ordered Ba0.5Sr0.5O2 (Cmmm, #65), +1% biaxial strain in the (100) plane, other dimensions held / r²SCAN (remark: without LO-TO splitting) / highest-frequency Γ mode without LO–TO splitting: 918 cm-1
Nb3Au (P4/mmm, #123) / r²SCAN (remark: without LO-TO splitting) / highest-frequency Γ mode without LO–TO splitting: 240 cm-1
HfTeF2 (R3m, #160) / GGA-PBEsol (remark: without LO-TO splitting) / highest-frequency Γ mode without LO–TO splitting: 501 cm-1
Cu2SiS3 (Cmc21, #36), +1.5% biaxial strain in the (010) plane / GGA-PBEsol (remark: without LO-TO splitting) / highest-frequency Γ mode without LO–TO splitting: 531 cm-1
LaZnPO (R-3m, #166) / MACE-MPA-0 (machine-learned potential) (remark: without LO-TO splitting) / highest-frequency Γ mode without LO–TO splitting: 394 cm-1
cubic K2SiH6 (Fm-3m) / PET-OMAD-S (machine-learned potential) (remark: without LO-TO splitting) / highest-frequency Γ mode without LO–TO splitting: 1738 cm-1; vs expt.: highest zone-centre phonon = 1739 cm⁻¹ (powder, Raman)
BeHg2ZnTe4 (R3m, #160), +2.4% biaxial strain in the (10-10) plane, other dimensions held / GGA-PBEsol (remark: without LO-TO splitting) / highest-frequency Γ mode without LO–TO splitting: 435 cm-1
Cu2Ge2STe3 (R3m) / r²SCAN (remark: without LO-TO splitting) / highest-frequency Γ mode without LO–TO splitting: 204 cm-1
ordered Mg0.5Zn0.5Se (R-3m, #166) / r²SCAN (remark: without LO-TO splitting) / highest-frequency Γ mode without LO–TO splitting: 272 cm-1
GaBNAs (P-6m2, #187), -2% biaxial strain in the (0001) plane / rev-vdW-DF2 (remark: without LO-TO splitting) / highest-frequency Γ mode without LO–TO splitting: 978 cm-1
Ba2N2F (C2/c, #15), -2% biaxial strain in the (001) plane / PET-MAD-S 1.6 (machine-learned potential) (remark: without LO-TO splitting) / highest-frequency Γ mode without LO–TO splitting: 1331 cm-1
Ti2PdAl3 (R-3m, #166) / GGA-PBEsol (remark: without LO-TO splitting) / highest-frequency Γ mode without LO–TO splitting: 526 cm-1
rubidium hexabromotitanate(IV) (Rb2TiBr6) (I4/m, #87), on the lattice of Rb2ZrBr6 / GGA-PBEsol (remark: without LO-TO splitting) / highest-frequency Γ mode without LO–TO splitting: 249 cm-1
TiAu4 (I4/m, #87), +2.4% biaxial strain in the (110) plane, other dimensions held / EAM (force field) (remark: without LO-TO splitting) / highest-frequency Γ mode without LO–TO splitting: 169 cm-1
LaLuCo2Si2 (Imma, #74), -2.4% uniaxial strain along [100] / PET-OMat-S (machine-learned potential) (remark: without LO-TO splitting) / highest-frequency Γ mode without LO–TO splitting: 410 cm-1
In4N3P (P3m1, #156) / GGA-PBEsol (remark: without LO-TO splitting) / highest-frequency Γ mode without LO–TO splitting: 538 cm-1
ZrGe (Cmcm) / HSE (remark: without LO-TO splitting) / highest-frequency Γ mode without LO–TO splitting: 257 cm-1
CdSe (R3m), -1% uniaxial strain along [1-100] / r²SCAN (remark: without LO-TO splitting) / highest-frequency Γ mode without LO–TO splitting: 199 cm-1
PbSn5Se6 (C2/m), +2.4% shear strain between [001] and [010] / GGA-PBEsol (remark: without LO-TO splitting) / highest-frequency Γ mode without LO–TO splitting: 145 cm-1
LaPtGe2Al (I4mm), on the lattice of LaPtGe2Si / HSE (remark: without LO-TO splitting) / highest-frequency Γ mode without LO–TO splitting: 367 cm-1
Nb2GaP (R-3m) / PET-MAD-S 1.6 (machine-learned potential) (remark: without LO-TO splitting) / highest-frequency Γ mode without LO–TO splitting: 407 cm-1
ZrFeRhGa (F-43m, #216) / PET-OMAD-S (machine-learned potential) (remark: without LO-TO splitting) / highest-frequency Γ mode without LO–TO splitting: 224 cm-1
sodium nickel dioxide (NaNiO2) (P21/c, #14), +3% shear strain between [100] and [010] / r²SCAN (remark: without LO-TO splitting) / highest-frequency Γ mode without LO–TO splitting: 585 cm-1
BaAu2InS4 (I222, #23) / GGA-PBEsol (remark: without LO-TO splitting) / highest-frequency Γ mode without LO–TO splitting: 319 cm-1
tantalum(II) oxide (TaO) (R-3m, #166), at 16 GPa / DFT-LDA (remark: without LO-TO splitting) / highest-frequency Γ mode without LO–TO splitting: 431 cm-1
Mg2Si (Fm-3m), +1.5% biaxial strain in the (110) plane / r²SCAN (remark: without LO-TO splitting) / highest-frequency Γ mode without LO–TO splitting: 283 cm-1; vs expt.: unstrained Mg2Si (Fm-3m): highest zone-centre phonon = 267 cm⁻¹ (at 300 K)
Mg3Zn3S2Se4 (Cm, #8), +2% uniaxial strain along [010], other dimensions held / GGA-PBEsol (remark: without LO-TO splitting) / highest-frequency Γ mode without LO–TO splitting: 334 cm-1
BeSiSb2 (I-42d, #122) / DFT-LDA (remark: without LO-TO splitting) / highest-frequency Γ mode without LO–TO splitting: 521 cm-1
ZrSe2 (R-3m), on the lattice of ZrS2 / rVV10 (remark: without LO-TO splitting) / highest-frequency Γ mode without LO–TO splitting: 268 cm-1
Na3LuBr6 (R3, #146) / r²SCAN (remark: without LO-TO splitting) / highest-frequency Γ mode without LO–TO splitting: 173 cm-1
HgZn5S4Te2 (R3) / r²SCAN (remark: without LO-TO splitting) / highest-frequency Γ mode without LO–TO splitting: 312 cm-1
Ag4InSn3Sb4 (Pm, #6) / GGA-PBEsol (remark: without LO-TO splitting) / highest-frequency Γ mode without LO–TO splitting: 156 cm-1